{"formula": "hexagonal BeSc2P2Te", "sg": "No. 187", "case": "fixed BeSc2P2Se cell", "xc": "r2SCAN meta-GGA", "remark": "without LO-TO splitting", "ω_max(Γ) [cm-1]": 980}
{"formula": "orthorhombic Ag2TaNbO6", "sg": "No. 38", "xc": "revPBE", "remark": "without LO-TO splitting", "ω_max(Γ) [cm-1]": 837}
{"formula": "alpha-quartz silicon dioxide", "case": "(0001)-plane biaxial strain: +2.4%", "xc": "GGA-PBE", "remark": "without LO-TO splitting", "ω_max(Γ) [cm-1]": 1146, "expt.": "unstrained SiO2 (P3221): highest zone-centre phonon 1157 cm⁻¹ (1.5 K, infrared reflectivity fit)"}
{"formula": "Si", "sg": "C2/m", "case": "+3.6% uniaxial strain along [100], other dimensions held", "xc": "GGA-PBEsol", "remark": "without LO-TO splitting", "ω_max(Γ) [cm-1]": 516, "expt.": "unstrained Si (diamond cubic, Fd-3m): highest zone-centre phonon 520 cm⁻¹ (single crystal, micro-Raman)"}
{"formula": "trigonal TiSiC2", "sg": "No. 156", "xc": "PET-OMAD-S (machine-learned potential)", "remark": "without LO-TO splitting", "ω_max(Γ) [cm-1]": 815}
{"formula": "tetragonal HfZrO4 (hafnium zirconate)", "sg": "No. 115", "case": "3 GPa", "xc": "GGA-PBE", "remark": "without LO-TO splitting", "ω_max(Γ) [cm-1]": 650}
{"formula": "wurtzite zinc(II) sulfide", "sg": "No. 186", "case": "shear strain of +3.6% between the [11-20] and [1-100] directions", "xc": "PET-OMat-S (machine-learned potential)", "remark": "without LO-TO splitting", "ω_max(Γ) [cm-1]": 321, "expt.": "unstrained ZnS (F-43m): highest zone-centre phonon 276.9 cm⁻¹ (inelastic neutron scattering at room temperature)"}
{"formula": "Sr3Pt2O7", "sg": "C2/m", "xc": "MACE-MPA-0 (machine-learned potential)", "remark": "without LO-TO splitting", "ω_max(Γ) [cm-1]": 598}